DFT results

Q: What does r²SCAN+rVV10 give for Au4 Ga2 Na1 (P2_1/c)?
A: The V/N is 18.0 Å³ per atom.
In experiments on it, the volume is 18.04 Å³/atom (293 K, diffraction).

Q: What does r²SCAN+rVV10 give for Sc1 Te1 (P-6m2)?
A: The V/N is 25.3 Å³ per atom.
Measurements on Sc1 Te1 (P63/mmc) find a volume of 24.71 Å³/atom (293 K, diffraction).